DFT results

According to r2SCAN+rVV10, KSb2 [C2/m] has a calculated least direct gap of 0.93 eV.
According to r2SCAN+rVV10, H5O2F [P21] has a calculated least direct gap of 6.65 eV.
At the hybrid DFT (HSE06) level, Ba2Bi4GeS10 [No. 135] shows a calculated least direct gap of 2.14 eV.
At the hybrid DFT (HSE06) level, cesium orthoarsenate [No. 160] shows a calculated least direct gap of 5.11 eV.
According to DFT (r2SCAN), TeIBr [No. 11] has a calculated least direct gap of 0.97 eV.
At the hybrid DFT (HSE06) level, Li2CuVS4 [No. 111] shows a calculated least direct gap of 2.65 eV.
According to r2SCAN+rVV10, beta-cuprous mercuric iodide has a calculated least direct gap of 0.87 eV. In the lab, Cu2HgI4 (I-42m) shows a band gap of 1.96 eV (film, optical measurement).
According to hybrid DFT (HSE06), MgGa2Te4 [I-4] has a calculated least direct gap of 2.37 eV and a calculated band gap with spin-orbit coupling of 1.96 eV.
According to hybrid DFT (HSE06), mercuric molybdate [No. 15] has a calculated least direct gap of 3.74 eV.
According to hybrid DFT (HSE06), RbWCl6 [No. 148] has a calculated least direct gap of 1.23 eV.
According to hybrid DFT (HSE06), KAs4O6Br [No. 191] has a calculated least direct gap of 4.59 eV.
At the hybrid DFT (HSE06) level, Ba3La9AsSe15 [No. 146] shows a calculated least direct gap of 2.08 eV.